crystal & symmetry & system & method & result & measured \\
\hline
AgGaO2 & Pna21 & temperature: 300 & r2SCAN meta-GGA & four-phonon (4ph) share of scattering among the phonons responsible for heat transport at 300 K from the Peierls–Boltzmann equation in r2SCAN 32 %; cutoff MFP giving half of the total lattice thermal conductivity at 300 K by the BTE with the r2SCAN meta-GGA 2.1 nm & - \\
SnTa2O6 & C2/c & - & r2SCAN+rVV10 & cell volume per atom 12.8 Å³/atom & SnTa2O6 (Cc): volume = 12.85 Å³/atom (diffraction) \\